Relaxed structures from a DFT study of Bi on P's site in GaP (F-43m)

They can include metastable forms and reference structures, such as a clean host or a free molecule. Learned potentials proposed many of the starting structures, and made any amorphous part.

A periodic cell (BiGa27P26), relaxed in r2SCAN:
54
Lattice="-8.178 0 8.178 0 8.178 8.178 -8.178 8.178 0" pbc="T T T"
Ga -5.453 5.451 0.002
Ga -2.729 0.006 2.722
Ga -5.445 2.734 2.729
Ga -8.171 5.45 2.721
Ga -0.118 2.852 2.847
Ga -5.323 8.056 2.852
P -4.084 4.094 4.09
P -6.817 6.789 4.116
P -9.568 9.535 4.119
Ga -2.723 2.73 5.451
Ga -10.902 5.455 5.452
Ga -5.455 5.452 5.451
Ga -8.172 8.184 5.458
Ga -5.453 10.902 5.457
P -6.825 4.115 6.788
P -9.537 6.815 6.815
P -4.083 6.813 6.809
P -12.233 9.536 6.784
P -6.811 9.541 6.821
P -9.539 12.271 6.814
Ga -5.328 2.853 8.054
Ga -0.124 8.057 8.051
Ga -8.172 5.461 8.181
Ga -2.725 5.454 8.179
Ga -10.897 8.183 8.18
Ga -5.444 8.175 8.172
Ga -8.18 10.91 8.173
Ga -2.729 10.902 8.181
P -9.564 4.115 9.53
P -12.236 6.788 9.537
P -6.812 6.822 9.541
Bi -14.988 9.539 9.541
P -9.534 9.541 9.54
P -4.092 9.54 9.541
P -6.811 12.263 9.54
P -9.567 14.965 9.546
P -12.236 12.295 9.551
Ga -10.9 5.453 10.899
Ga -5.453 5.461 10.899
Ga -8.182 8.175 10.907
Ga -10.896 10.902 10.9
P -9.542 6.813 12.27
P -6.811 9.54 12.259
P -12.239 9.55 12.292
P -14.979 12.295 12.293
P -9.539 12.269 12.267
P -12.264 14.994 12.266
Ga -10.901 8.187 13.629
Ga -5.453 8.184 13.623
Ga -8.172 10.902 13.621
Ga -16.35 13.631 13.628
P -9.562 9.551 14.967
P -12.264 12.268 14.993
P -14.985 14.967 14.964

A periodic cell (BiGa27P26, charge +2), relaxed in r2SCAN:
54
Lattice="-8.178 0 8.178 0 8.178 8.178 -8.178 8.178 0" pbc="T T T"
Ga -2.731 5.462 2.737
Ga -0.143 2.955 2.872
Ga -5.292 8.05 2.886
P -4.092 4.066 4.082
P -6.815 6.774 4.115
P -9.538 9.51 4.091
Ga -5.438 5.462 5.444
Ga -2.725 2.753 5.451
Ga -10.9 5.457 5.451
Ga -0.01 5.463 5.456
Ga -8.156 8.183 5.466
Ga -2.725 8.174 5.451
Ga -5.445 10.9 5.465
P -6.835 4.117 6.777
P -9.544 6.82 6.809
P -4.089 6.801 6.817
P -12.263 9.51 6.813
P -6.806 9.536 6.818
P -9.533 12.245 6.819
Ga -5.305 2.954 8.03
Ga -0.154 8.053 8.015
Ga -8.176 5.486 8.174
Ga -2.715 5.464 8.164
Ga -10.889 8.184 8.197
Ga -5.45 8.182 8.178
Ga -8.17 10.9 8.184
Ga -2.736 10.901 8.172
Ga -5.455 13.624 8.182
P -9.572 4.118 9.515
P -12.238 6.775 9.536
P -6.811 6.811 9.54
Bi -14.99 9.499 9.542
P -9.535 9.535 9.547
P -4.087 9.535 9.533
P -6.812 12.257 9.541
P -9.564 14.953 9.545
P -12.228 12.295 9.564
Ga -5.445 5.488 10.905
Ga -8.174 8.182 10.903
Ga -2.736 8.185 10.885
Ga -10.889 10.899 10.907
Ga -5.456 10.898 10.896
Ga -8.17 13.624 10.898
P -9.537 6.803 12.263
P -12.227 9.54 12.304
P -6.819 9.537 12.264
P -14.965 12.296 12.302
P -9.538 12.264 12.267
P -12.257 14.998 12.274
Ga -5.47 8.184 13.615
Ga -8.18 10.9 13.617
P -9.578 9.54 14.954
P -12.262 12.266 14.991
P -14.987 14.95 14.964

A periodic cell (BiGa27P26, charge +2, atomic moments summing to 1.4 μB), relaxed in r2SCAN:
54
Lattice="-8.178 0 8.178 0 8.178 8.178 -8.178 8.178 0" pbc="T T T"
Ga -5.455 5.444 0.011
Ga -8.162 5.443 2.719
Ga -2.729 5.457 2.739
Ga -0.19 2.924 2.904
Ga -5.26 8.041 2.918
P -4.088 4.08 4.086
P -6.819 6.789 4.115
P -9.565 9.508 4.119
Ga -2.723 2.752 5.45
Ga -5.438 5.455 5.448
Ga -10.902 5.457 5.451
Ga -0.015 5.457 5.453
Ga -8.161 8.183 5.477
Ga -2.726 8.163 5.45
Ga -5.446 10.897 5.479
P -6.839 4.11 6.783
P -9.54 6.812 6.812
P -4.09 6.808 6.82
P -12.232 9.507 6.785
P -6.809 9.54 6.824
P -9.533 12.258 6.82
Ga -5.269 2.923 7.98
Ga -0.198 8.047 7.971
Ga -8.172 5.476 8.181
Ga -2.721 5.457 8.158
Ga -10.877 8.184 8.191
Ga -5.452 8.18 8.179
Ga -8.17 10.904 8.183
Ga -2.753 10.901 8.177
P -9.57 4.111 9.512
P -12.237 6.789 9.531
P -6.813 6.816 9.54
P -9.527 9.539 9.543
P -4.096 9.54 9.538
P -6.81 12.261 9.541
Bi -14.979 9.506 9.552
P -12.235 12.28 9.571
P -9.558 14.971 9.557
Ga -5.456 5.476 10.897
Ga -8.174 8.179 10.901
Ga -2.751 8.187 10.893
Ga -10.872 10.895 10.908
Ga -5.453 10.905 10.9
P -9.534 6.809 12.263
P -6.815 9.54 12.257
P -12.22 9.557 12.311
P -14.962 12.282 12.296
P -9.537 12.276 12.265
P -12.263 14.988 12.267
Ga -5.46 8.186 13.601
Ga -8.175 10.901 13.599
P -9.586 9.565 14.944
P -12.266 12.276 14.993
P -14.975 14.97 14.97

A periodic cell (BiGa27P26, charge -2), relaxed in r2SCAN with forces of up to 0.16 eV/Å left:
54
Lattice="-8.178 0 8.178 0 8.178 8.178 -8.178 8.178 0" pbc="T T T"
Ga -0.007 2.744 2.739
Ga -5.426 2.769 2.747
Ga -8.189 5.483 2.747
Ga -10.893 8.194 2.783
P -4.061 4.138 4.113
P -6.791 6.83 4.104
P -9.535 9.583 4.125
Ga -8.163 2.752 5.479
Ga -10.89 5.449 5.461
Ga -5.458 5.498 5.473
Ga -13.569 8.19 5.46
Ga -8.165 8.194 5.454
Ga -10.876 10.925 5.473
P -6.785 4.122 6.811
P -9.526 6.824 6.828
P -4.088 6.831 6.844
P -12.224 9.581 6.811
P -6.799 9.559 6.829
P -9.526 12.296 6.826
Ga -0.768 7.352 7.412
Ga -5.435 2.741 8.161
Ga -10.873 2.754 8.189
Ga -13.605 5.485 8.166
Ga -8.161 5.455 8.191
Ga -10.898 8.196 8.187
Ga -5.437 8.196 8.197
Ga -8.169 10.93 8.183
Ga -10.923 13.618 8.223
Bi -15.331 9.237 9.196
P -9.54 4.122 9.569
P -12.245 6.83 9.561
P -6.792 6.824 9.558
P -9.522 9.559 9.554
P -4.067 9.564 9.569
P -12.284 12.244 9.552
P -6.801 12.301 9.553
P -9.631 14.96 9.637
Ga -10.877 5.498 10.895
Ga -13.616 8.214 10.913
Ga -8.152 8.197 10.915
Ga -10.913 10.903 10.921
Ga -13.616 13.613 10.919
P -9.508 6.835 12.263
P -12.245 9.516 12.288
P -6.782 9.563 12.286
P -14.979 12.245 12.254
P -9.524 12.257 12.273
P -12.248 15 12.282
Ga -13.607 10.905 13.62
Ga -16.311 13.624 13.611
Ga -10.865 8.199 13.665
P -14.896 14.965 14.907
P -9.528 9.612 15.003
P -12.256 12.262 15.008

A periodic cell (BiGa27P26, charge +1, atomic moments summing to 0.7 μB), relaxed in r2SCAN:
54
Lattice="-8.178 0 8.178 0 8.178 8.178 -8.178 8.178 0" pbc="T T T"
Ga -5.456 5.452 0.006
Ga -8.173 5.455 2.722
Ga -2.731 5.463 2.736
Ga -0.142 2.93 2.87
Ga -5.301 8.052 2.88
P -4.093 4.081 4.087
P -6.814 6.786 4.119
P -9.554 9.529 4.106
Ga -5.444 5.463 5.449
Ga -2.725 2.752 5.453
Ga -10.901 5.459 5.452
Ga -8.164 8.187 5.462
Ga -5.449 10.906 5.463
P -6.831 4.127 6.781
P -9.543 6.826 6.813
P -4.088 6.813 6.818
P -12.25 9.528 6.8
P -6.81 9.544 6.818
P -9.535 12.261 6.82
Ga -5.31 2.929 8.035
Ga -0.146 8.056 8.028
Ga -8.178 5.479 8.178
Ga -2.721 5.463 8.171
Ga -10.894 8.188 8.192
Ga -5.45 8.184 8.177
Ga -8.173 10.907 8.182
Ga -2.733 10.907 8.176
P -9.575 4.128 9.525
P -12.238 6.786 9.541
P -6.812 6.819 9.541
Bi -14.99 9.522 9.544
P -9.535 9.544 9.547
P -4.087 9.543 9.537
P -6.815 12.267 9.544
P -9.569 14.965 9.544
P -12.231 12.304 9.561
Ga -5.451 5.48 10.906
Ga -8.177 8.182 10.906
Ga -2.735 8.187 10.894
Ga -10.894 10.905 10.907
Ga -5.454 10.905 10.899
P -9.54 6.814 12.268
P -12.232 9.55 12.303
P -6.819 9.545 12.265
P -14.974 12.304 12.304
P -9.538 12.273 12.268
P -12.262 15.002 12.274
Ga -8.184 5.463 13.634
Ga -10.904 8.182 13.631
Ga -5.465 8.188 13.62
Ga -8.179 10.906 13.622
P -9.574 9.549 14.96
P -12.265 12.274 14.993
P -14.99 14.963 14.966

A periodic cell (BiGa64P63), relaxed in r2SCAN:
128
Lattice="-10.904 0 10.904 0 10.904 10.904 -10.904 10.904 0" pbc="T T T"
Ga -5.452 2.727 2.725
Ga -8.179 5.454 2.725
Ga -2.748 5.474 2.726
Ga -5.432 8.158 2.727
Ga -0.134 2.862 2.859
Ga -8.044 10.773 2.86
P -4.094 4.091 4.09
P -6.814 6.812 4.09
P -9.539 9.504 4.127
P -12.307 12.269 4.13
Ga -8.179 2.727 5.452
Ga -2.748 2.73 5.474
Ga -5.452 5.453 5.452
Ga -0.001 5.474 5.473
Ga -13.63 8.178 5.452
Ga -8.177 8.159 5.472
Ga -2.726 8.179 5.451
Ga -10.902 10.908 5.456
Ga -5.433 10.905 5.471
Ga -8.18 13.63 5.456
P -6.815 4.091 6.811
P -9.548 6.816 6.815
P -4.089 6.816 6.815
P -12.268 9.542 6.815
P -6.814 9.54 6.818
P -14.993 12.258 6.815
P -9.54 12.268 6.815
P -12.268 14.995 6.819
Ga -5.431 2.73 8.155
Ga -13.63 5.452 8.178
Ga -8.178 5.473 8.157
Ga -2.727 5.453 8.177
Ga -16.355 8.178 8.178
Ga -10.905 8.182 8.181
Ga -5.453 8.179 8.178
Ga -0.002 8.159 8.157
Ga -13.627 10.904 8.181
Ga -8.178 10.905 8.177
Ga -2.746 10.905 8.158
Ga -10.904 13.631 8.177
Ga -5.455 13.631 8.181
Ga -8.178 16.354 8.181
P -9.542 4.129 9.502
P -12.268 6.816 9.54
P -6.815 6.819 9.54
P -14.993 9.542 9.54
P -9.539 9.543 9.542
P -4.093 9.54 9.539
P -17.678 12.269 9.5
P -12.266 12.27 9.542
P -6.817 12.265 9.542
P -14.989 14.995 9.54
P -9.544 14.992 9.543
P -12.269 17.716 9.539
Ga -8.045 2.862 10.77
Ga -0.136 10.772 10.769
Ga -10.903 5.458 10.906
Ga -5.431 5.474 10.903
Ga -13.627 8.182 10.903
Ga -8.179 8.179 10.904
Ga -2.747 8.158 10.902
Ga -16.353 10.908 10.906
Ga -10.904 10.905 10.904
Ga -5.452 10.905 10.904
Ga -13.631 13.631 10.904
Ga -8.179 13.63 10.904
Ga -2.73 13.63 10.906
Ga -10.905 16.358 10.904
Ga -5.456 16.354 10.903
Ga -8.181 19.08 10.906
P -12.306 4.129 12.266
P -14.993 6.816 12.259
P -9.541 6.816 12.267
P -17.681 9.503 12.269
P -12.266 9.543 12.269
P -6.816 9.543 12.265
Bi -20.445 12.268 12.267
P -14.994 12.268 12.268
P -9.541 12.267 12.267
P -4.089 12.268 12.266
P -17.68 15.033 12.267
P -12.265 14.991 12.265
P -6.817 14.992 12.269
P -14.994 17.721 12.275
P -9.541 17.72 12.267
P -12.307 20.407 12.265
Ga -8.181 5.458 13.628
Ga -10.904 8.179 13.629
Ga -5.455 8.182 13.632
Ga -13.631 10.905 13.63
Ga -8.178 10.905 13.63
Ga -2.73 10.908 13.628
Ga -16.353 13.63 13.628
Ga -10.904 13.63 13.63
Ga -13.627 16.354 13.63
Ga -10.902 19.08 13.627
P -12.268 6.819 14.993
P -14.99 9.541 14.994
P -9.543 9.543 14.991
P -17.682 12.268 15.03
P -12.266 12.265 14.991
P -6.816 12.27 14.991
P -20.445 15.033 15.032
P -14.992 14.994 14.993
P -9.539 14.992 14.991
P -17.719 17.72 14.993
P -12.268 17.719 14.993
P -14.993 20.445 14.994
Ga -8.177 8.183 16.353
Ga -10.905 10.905 16.356
Ga -5.456 10.904 16.352
Ga -13.627 13.631 16.353
Ga -16.356 16.356 16.355
Ga -10.905 16.355 16.352
P -12.269 9.541 17.715
P -14.993 12.274 17.719
P -9.542 12.268 17.718
P -17.719 14.995 17.72
P -12.267 14.994 17.718
P -20.437 17.72 17.718
P -14.993 17.718 17.719
P -17.719 20.445 17.719
Ga -8.181 10.908 19.077
Ga -10.902 13.63 19.078
P -12.304 12.269 20.408
P -14.995 14.994 20.444
P -17.719 17.719 20.444
P -20.447 20.407 20.406

A periodic cell (BiGa27P26, charge +2, net moment 2 μB), relaxed in HSE06:
54
Lattice="-8.178 0 8.178 0 8.178 8.178 -8.178 8.178 0" pbc="T T T"
Ga -8.155 5.437 2.718
Ga -2.728 5.456 2.736
Ga -0.201 2.933 2.909
Ga -5.247 8.035 2.932
P -4.09 4.084 4.085
P -6.821 6.791 4.114
P -9.562 9.498 4.117
Ga -5.441 5.455 5.449
Ga -2.724 2.756 5.45
Ga -10.9 5.458 5.452
Ga -0.012 5.457 5.452
Ga -8.155 8.179 5.484
Ga -2.724 8.164 5.451
Ga -5.449 10.893 5.492
P -6.852 4.111 6.782
P -9.541 6.814 6.812
P -4.09 6.81 6.817
P -12.236 9.498 6.789
P -6.81 9.537 6.832
P -9.53 12.26 6.822
Ga -5.268 2.933 7.971
Ga -0.212 8.04 7.957
Ga -8.169 5.488 8.183
Ga -2.721 5.458 8.159
Ga -10.869 8.18 8.197
Ga -5.45 8.176 8.179
Ga -8.168 10.902 8.184
Ga -2.767 10.899 8.178
Ga -5.458 13.615 8.196
P -9.57 4.111 9.5
P -12.24 6.792 9.528
P -6.813 6.825 9.54
P -9.521 9.538 9.542
P -4.103 9.539 9.539
P -6.811 12.256 9.542
Bi -14.975 9.475 9.555
P -12.24 12.278 9.579
P -9.554 14.974 9.564
Ga -5.459 5.486 10.895
Ga -8.175 8.176 10.902
Ga -2.759 8.185 10.889
Ga -10.861 10.893 10.905
Ga -5.452 10.905 10.899
P -6.813 9.54 12.248
P -9.535 6.81 12.263
P -12.216 9.571 12.315
P -14.953 12.278 12.291
P -9.537 12.284 12.263
P -12.261 14.988 12.269
Ga -5.464 8.184 13.592
Ga -8.174 10.898 13.586
P -9.589 9.58 14.942
P -12.267 12.284 14.992
P -14.968 14.973 14.975

A periodic cell (BiGa27P26, charge +1, net moment 1 μB), relaxed in HSE06:
54
Lattice="-8.178 0 8.178 0 8.178 8.178 -8.178 8.178 0" pbc="T T T"
Ga -5.452 2.735 2.729
Ga -0.133 2.935 2.863
Ga -5.305 8.05 2.878
P -4.086 4.093 4.09
P -6.823 6.788 4.115
P -9.544 9.519 4.096
Ga -2.726 2.748 5.452
Ga -10.905 5.46 5.454
Ga -5.453 5.461 5.451
Ga -8.156 8.187 5.473
Ga -5.449 10.899 5.473
P -6.847 4.123 6.783
P -9.544 6.827 6.811
P -4.08 6.81 6.806
P -12.26 9.52 6.812
P -6.809 9.545 6.832
P -9.542 12.267 6.817
Ga -5.318 2.936 8.042
Ga -0.145 8.055 8.031
Ga -8.173 5.492 8.183
Ga -2.722 5.464 8.178
Ga -10.886 8.185 8.199
Ga -5.441 8.175 8.17
Ga -8.178 10.911 8.179
Ga -2.746 10.897 8.178
Ga -5.459 13.625 8.186
P -9.571 4.122 9.509
P -12.242 6.79 9.535
P -6.814 6.837 9.544
Bi -14.99 9.504 9.545
P -9.527 9.544 9.544
P -4.105 9.545 9.541
P -6.812 12.26 9.54
P -12.231 12.301 9.573
P -9.562 14.965 9.552
Ga -10.904 5.462 10.903
Ga -5.453 5.492 10.901
Ga -8.188 8.177 10.913
Ga -2.742 8.188 10.883
Ga -10.882 10.899 10.908
Ga -8.167 13.621 10.897
P -9.548 6.809 12.276
P -6.815 9.541 12.254
P -12.237 9.556 12.297
P -14.961 12.303 12.302
P -9.541 12.279 12.269
P -12.259 15.007 12.271
Ga -8.179 5.463 13.635
Ga -10.901 8.193 13.632
Ga -5.469 8.186 13.614
Ga -8.177 10.898 13.607
P -9.566 9.56 14.965
P -12.266 12.276 14.996
P -14.984 14.966 14.97

A periodic cell (BiGa27P26), relaxed in HSE06:
54
Lattice="-8.178 0 8.178 0 8.178 8.178 -8.178 8.178 0" pbc="T T T"
Ga -5.453 5.451 0.002
Ga -2.729 0.006 2.722
Ga -5.445 2.734 2.729
Ga -8.171 5.45 2.721
Ga -0.118 2.852 2.847
Ga -5.323 8.056 2.852
P -4.084 4.094 4.09
P -6.817 6.789 4.116
P -9.568 9.535 4.119
Ga -2.723 2.73 5.451
Ga -10.902 5.455 5.452
Ga -5.455 5.452 5.451
Ga -8.172 8.184 5.458
Ga -5.453 10.902 5.457
P -6.825 4.115 6.788
P -9.537 6.815 6.815
P -4.083 6.813 6.809
P -12.233 9.536 6.784
P -6.811 9.541 6.821
P -9.539 12.271 6.814
Ga -5.328 2.853 8.054
Ga -0.124 8.057 8.051
Ga -8.172 5.461 8.181
Ga -2.725 5.454 8.179
Ga -10.897 8.183 8.18
Ga -5.444 8.175 8.172
Ga -8.18 10.91 8.173
Ga -2.729 10.902 8.181
P -9.564 4.115 9.53
P -12.236 6.788 9.537
P -6.812 6.822 9.541
Bi -14.988 9.539 9.541
P -9.534 9.541 9.54
P -4.092 9.54 9.541
P -6.811 12.263 9.54
P -9.567 14.965 9.546
P -12.236 12.295 9.551
Ga -10.9 5.453 10.899
Ga -5.453 5.461 10.899
Ga -8.182 8.175 10.907
Ga -10.896 10.902 10.9
P -9.542 6.813 12.27
P -6.811 9.54 12.259
P -12.239 9.55 12.292
P -14.979 12.295 12.293
P -9.539 12.269 12.267
P -12.264 14.994 12.266
Ga -10.901 8.187 13.629
Ga -5.453 8.184 13.623
Ga -8.172 10.902 13.621
Ga -16.35 13.631 13.628
P -9.562 9.551 14.967
P -12.264 12.268 14.993
P -14.985 14.967 14.964

A periodic cell (BiGa27P26, charge -2), relaxed in HSE06:
54
Lattice="-8.178 0 8.178 0 8.178 8.178 -8.178 8.178 0" pbc="T T T"
Ga 0 2.729 2.728
Ga -5.436 2.768 2.739
Ga -8.187 5.483 2.743
Ga -10.897 8.199 2.788
P -4.064 4.125 4.111
P -6.79 6.83 4.1
P -9.538 9.585 4.13
Ga -8.156 2.747 5.48
Ga -10.887 5.447 5.465
Ga -5.448 5.498 5.47
Ga -13.565 8.198 5.458
Ga -8.162 8.196 5.452
Ga -10.868 10.934 5.483
P -6.78 4.124 6.808
P -9.521 6.825 6.827
P -4.079 6.833 6.847
P -12.219 9.584 6.812
P -6.798 9.558 6.83
P -9.521 12.308 6.835
Ga -0.758 7.366 7.422
Ga -10.872 2.75 8.199
Ga -5.447 2.726 8.167
Ga -13.607 5.485 8.165
Ga -8.161 5.451 8.191
Ga -10.898 8.194 8.188
Ga -5.437 8.193 8.196
Ga -8.173 10.928 8.179
Ga -10.925 13.614 8.23
Bi -15.35 9.222 9.176
P -6.808 12.303 9.542
P -9.541 4.125 9.576
P -12.25 6.83 9.564
P -6.797 6.826 9.556
P -9.525 9.559 9.552
P -4.074 9.562 9.57
P -12.295 12.231 9.558
P -9.634 14.966 9.64
Ga -10.882 5.499 10.906
Ga -13.627 8.224 10.903
Ga -8.156 8.196 10.914
Ga -10.908 10.905 10.927
Ga -13.612 13.62 10.916
P -14.971 12.239 12.239
P -9.501 6.834 12.271
P -12.253 9.524 12.28
P -6.781 9.56 12.28
P -9.516 12.26 12.279
P -12.245 14.999 12.288
Ga -13.606 10.907 13.623
Ga -16.304 13.618 13.611
Ga -10.868 8.203 13.659
P -14.894 14.97 14.903
P -9.533 9.615 15.001
P -12.251 12.261 15.014

A periodic cell (BiGa27P26, charge +2), relaxed in HSE06:
54
Lattice="-8.178 0 8.178 0 8.178 8.178 -8.178 8.178 0" pbc="T T T"
Ga -2.731 5.459 2.742
Ga -0.147 2.993 2.877
Ga -5.285 8.037 2.895
P -4.096 4.062 4.079
P -6.819 6.77 4.115
P -9.522 9.499 4.075
Ga -2.724 2.76 5.45
Ga -5.433 5.459 5.445
Ga -10.901 5.457 5.451
Ga -0.016 5.46 5.457
Ga -8.144 8.178 5.473
Ga -2.724 8.175 5.451
Ga -5.442 10.892 5.476
P -6.853 4.123 6.773
P -9.549 6.829 6.804
P -4.087 6.805 6.815
P -12.278 9.499 6.829
P -6.803 9.536 6.824
P -9.53 12.239 6.823
Ga -5.301 2.992 8.025
Ga -0.158 8.045 8.009
Ga -8.178 5.5 8.175
Ga -2.716 5.46 8.158
Ga -10.882 8.179 8.209
Ga -5.447 8.175 8.176
Ga -8.166 10.892 8.187
Ga -2.747 10.893 8.169
Ga -5.458 13.613 8.186
P -9.578 4.123 9.499
P -12.239 6.772 9.533
P -6.812 6.819 9.54
Bi -14.988 9.477 9.543
P -9.529 9.537 9.55
P -4.093 9.537 9.531
P -6.813 12.254 9.541
P -9.563 14.949 9.547
P -12.225 12.301 9.582
Ga -5.447 5.503 10.906
Ga -8.178 8.175 10.905
Ga -2.742 8.181 10.872
Ga -10.878 10.892 10.911
Ga -5.459 10.892 10.893
Ga -8.167 13.614 10.895
P -9.538 6.805 12.265
P -12.228 9.548 12.303
P -6.822 9.537 12.257
P -14.949 12.301 12.308
P -9.54 12.272 12.267
P -12.253 15.008 12.277
Ga -5.48 8.18 13.608
Ga -8.183 10.893 13.604
P -9.575 9.549 14.954
P -12.262 12.273 14.99
P -14.983 14.946 14.965

A periodic cell (BiGa27P26, charge +2, net moment 2 μB), relaxed in DD-RSH-CAM:
54
Lattice="-8.178 0 8.178 0 8.178 8.178 -8.178 8.178 0" pbc="T T T"
Ga -8.154 5.436 2.718
Ga -2.728 5.456 2.735
Ga -0.201 2.932 2.909
Ga -5.246 8.035 2.934
P -4.09 4.085 4.085
P -6.824 6.791 4.114
P -9.562 9.495 4.117
Ga -5.443 5.454 5.449
Ga -2.724 2.754 5.45
Ga -10.9 5.458 5.452
Ga -0.01 5.456 5.452
Ga -8.155 8.179 5.485
Ga -2.724 8.163 5.451
Ga -5.449 10.893 5.494
P -6.856 4.111 6.782
P -9.541 6.814 6.811
P -4.09 6.809 6.818
P -12.236 9.495 6.789
P -6.81 9.538 6.833
P -9.53 12.261 6.822
Ga -5.267 2.932 7.97
Ga -0.213 8.04 7.956
Ga -8.169 5.489 8.183
Ga -2.721 5.457 8.161
Ga -10.868 8.18 8.197
Ga -5.45 8.175 8.179
Ga -8.169 10.902 8.184
Ga -2.768 10.899 8.178
Ga -5.459 13.614 8.197
P -9.57 4.111 9.496
P -12.241 6.793 9.526
P -6.813 6.826 9.54
P -9.52 9.539 9.542
P -4.104 9.539 9.539
P -6.811 12.255 9.542
Bi -14.976 9.48 9.553
P -12.24 12.278 9.582
P -9.553 14.974 9.566
Ga -5.459 5.487 10.895
Ga -8.175 8.175 10.903
Ga -2.76 8.184 10.888
Ga -10.859 10.892 10.905
Ga -5.452 10.905 10.9
P -6.813 9.54 12.247
P -9.534 6.809 12.263
P -12.214 9.575 12.316
P -14.95 12.278 12.291
P -9.537 12.285 12.263
P -12.261 14.988 12.269
Ga -5.465 8.184 13.59
Ga -8.174 10.898 13.584
P -9.59 9.584 14.94
P -12.267 12.286 14.992
P -14.966 14.973 14.975

A periodic cell (BiGa27P26, charge +1, net moment 1 μB), relaxed in DD-RSH-CAM:
54
Lattice="-8.178 0 8.178 0 8.178 8.178 -8.178 8.178 0" pbc="T T T"
Ga -5.452 2.734 2.729
Ga -0.135 2.937 2.865
Ga -5.302 8.048 2.881
P -4.086 4.092 4.09
P -6.825 6.788 4.116
P -9.544 9.518 4.097
Ga -2.726 2.746 5.452
Ga -10.905 5.46 5.454
Ga -5.454 5.46 5.45
Ga -8.155 8.187 5.473
Ga -5.449 10.898 5.474
P -6.85 4.124 6.782
P -9.545 6.827 6.81
P -4.08 6.809 6.806
P -12.26 9.518 6.812
P -6.809 9.545 6.833
P -9.542 12.267 6.816
Ga -5.316 2.938 8.04
Ga -0.147 8.053 8.028
Ga -8.173 5.494 8.183
Ga -2.721 5.463 8.178
Ga -10.885 8.185 8.199
Ga -5.441 8.175 8.17
Ga -8.178 10.911 8.179
Ga -2.747 10.896 8.178
Ga -5.459 13.624 8.187
P -9.572 4.123 9.506
P -12.242 6.789 9.532
P -6.814 6.838 9.544
Bi -14.99 9.507 9.545
P -9.526 9.544 9.544
P -4.105 9.545 9.54
P -6.812 12.259 9.54
P -12.23 12.302 9.576
P -9.563 14.965 9.554
Ga -10.905 5.461 10.903
Ga -5.453 5.493 10.902
Ga -8.188 8.176 10.914
Ga -2.742 8.188 10.883
Ga -10.881 10.898 10.908
Ga -8.167 13.62 10.896
P -9.548 6.809 12.276
P -6.815 9.542 12.253
P -12.235 9.559 12.299
P -14.958 12.304 12.303
P -9.541 12.279 12.269
P -12.259 15.008 12.272
Ga -8.178 5.462 13.635
Ga -10.901 8.192 13.632
Ga -5.47 8.186 13.613
Ga -8.178 10.898 13.606
P -9.567 9.563 14.963
P -12.266 12.276 14.996
P -14.981 14.966 14.969

A periodic cell (BiGa27P26), relaxed in DD-RSH-CAM:
54
Lattice="-8.178 0 8.178 0 8.178 8.178 -8.178 8.178 0" pbc="T T T"
Ga -5.453 5.451 0.002
Ga -2.729 0.006 2.722
Ga -5.445 2.734 2.729
Ga -8.171 5.45 2.721
Ga -0.118 2.852 2.847
Ga -5.323 8.056 2.852
P -4.084 4.094 4.09
P -6.817 6.789 4.116
P -9.568 9.535 4.119
Ga -2.723 2.73 5.451
Ga -10.902 5.455 5.452
Ga -5.455 5.452 5.451
Ga -8.172 8.184 5.458
Ga -5.453 10.902 5.457
P -6.825 4.115 6.788
P -9.537 6.815 6.815
P -4.083 6.813 6.809
P -12.233 9.536 6.784
P -6.811 9.541 6.821
P -9.539 12.271 6.814
Ga -5.328 2.853 8.054
Ga -0.124 8.057 8.051
Ga -8.172 5.461 8.181
Ga -2.725 5.454 8.179
Ga -10.897 8.183 8.18
Ga -5.444 8.175 8.172
Ga -8.18 10.91 8.173
Ga -2.729 10.902 8.181
P -9.564 4.115 9.53
P -12.236 6.788 9.537
P -6.812 6.822 9.541
Bi -14.988 9.539 9.541
P -9.534 9.541 9.54
P -4.092 9.54 9.541
P -6.811 12.263 9.54
P -9.567 14.965 9.546
P -12.236 12.295 9.551
Ga -10.9 5.453 10.899
Ga -5.453 5.461 10.899
Ga -8.182 8.175 10.907
Ga -10.896 10.902 10.9
P -9.542 6.813 12.27
P -6.811 9.54 12.259
P -12.239 9.55 12.292
P -14.979 12.295 12.293
P -9.539 12.269 12.267
P -12.264 14.994 12.266
Ga -10.901 8.187 13.629
Ga -5.453 8.184 13.623
Ga -8.172 10.902 13.621
Ga -16.35 13.631 13.628
P -9.562 9.551 14.967
P -12.264 12.268 14.993
P -14.985 14.967 14.964

A periodic cell (BiGa27P26, charge -2), relaxed in DD-RSH-CAM:
54
Lattice="-8.178 0 8.178 0 8.178 8.178 -8.178 8.178 0" pbc="T T T"
Ga -5.435 2.769 2.74
Ga -8.184 5.484 2.741
Ga -10.897 8.204 2.788
P -4.062 4.127 4.112
P -6.788 6.833 4.097
P -9.533 9.588 4.13
Ga -8.154 2.745 5.481
Ga -10.886 5.444 5.466
Ga -5.447 5.501 5.471
Ga -13.564 8.203 5.458
Ga -8.161 8.195 5.452
Ga -10.866 10.934 5.484
P -6.779 4.123 6.809
P -9.522 6.825 6.826
P -12.22 9.586 6.816
P -6.798 9.56 6.828
P -9.52 12.311 6.836
P -4.077 6.835 6.85
Ga -0.755 7.367 7.425
Ga -10.872 2.748 8.2
Ga -5.454 2.721 8.172
Ga -8.161 5.449 8.191
Ga -13.609 5.486 8.168
Ga -10.898 8.193 8.189
Ga -5.439 8.193 8.196
Ga -8.174 10.927 8.178
Ga -10.927 13.612 8.232
Bi -15.37 9.202 9.156
P -6.808 12.302 9.541
P -9.541 4.124 9.577
P -12.254 6.833 9.566
P -6.798 6.825 9.555
P -9.527 9.561 9.552
P -4.076 9.562 9.57
P -12.297 12.229 9.559
P -9.634 14.968 9.639
Ga -10.881 5.501 10.907
Ga -13.633 8.232 10.897
Ga -8.156 8.197 10.912
Ga -16.35 10.902 10.899
Ga -10.908 10.905 10.928
Ga -13.611 13.621 10.918
P -14.97 12.236 12.237
P -9.498 6.837 12.272
P -12.253 9.522 12.281
P -6.781 9.561 12.278
P -9.513 12.26 12.277
P -12.243 15 12.289
Ga -13.604 10.907 13.623
Ga -16.303 13.616 13.609
Ga -10.866 8.202 13.66
P -14.896 14.973 14.903
P -9.529 9.613 15.004
P -12.252 12.261 15.017
